DFT results

When Sr₂Ca₇N₆ (strontium calcium nitride) in No. 8 (ion: Ca, by: vacancy, directions: 1) is calculated with r2SCAN (on a learned potential's structures, which DFT didn't relax again where its forces were small, with any size correction from that potential's own relaxations) (remark: here with no correction for the supercell's size), the V_Ca hopping barrier E_mig for the easiest percolating pathway is 0.59 eV. When a (010)-oriented Ba₁₆TiOsW₆O₄₀ surface in No. 8 is calculated with r2SCAN meta-GGA, the surface formation energy is 1.3 J/m2. We ran r2SCAN meta-GGA on CoIr₂ intermetallic in No. 164 and found that its modulus of rigidity (G) is 178 GPa and its E-modulus is 449 GPa. We ran r2SCAN+rVV10 on Na₃Ga₃SiSe₈ in No. 2 and found that its modulus of rigidity (G) is 10 GPa and its E-modulus is 26 GPa. We ran r2SCAN meta-GGA on the (210) surface of WOsSi in F-43m and found that its surface formation energy is 2.9 J/m2. When ordered Ba₀.₅Sr₀.₅CN₂ in No. 125 is calculated with HSE06 hybrid DFT, the calculated bandgap is 4.0 eV. When CaPd₂O₅ (calcium palladium oxide) in No. 55 is calculated with r2SCAN meta-GGA, the calculated smallest direct gap is 0.09 eV. We ran r2SCAN meta-GGA on Zr₆Ge₂Si₉P in No. 2 and found that its bulk modulus K is 126 GPa. We ran r2SCAN meta-GGA on a neutral gallium vacancy defect (Vac_{Ga}) in WMo₂GaB₃ (tungsten molybdenum gallium boride) in No. 63 and found that its net magnetic moment of the vacancy supercell relative to the pristine supercell is 0.00 Bohr magnetons. We ran r2SCAN meta-GGA on ordered ZnSe₀.₅S₀.₅ in No. 115 and found that its E_form is -0.9 eV per atom. We ran r2SCAN+rVV10 on InVO₄ (indium vanadium oxide) in No. 2 and found that its volume per atom is 14 Å^3/atom. When InVO4 (Cmcm) is measured, the volume is 13.53 Å³/atom (diffraction). When ordered In₀.₈Ga₀.₂As in No. 160 is calculated with r2SCAN+rVV10, the ρ_calc is 5.55 g/cc, the decomposition energy (negative if stable) is 20 meV/atom and the cohesive energy of the solid is 3.25 eV per atom.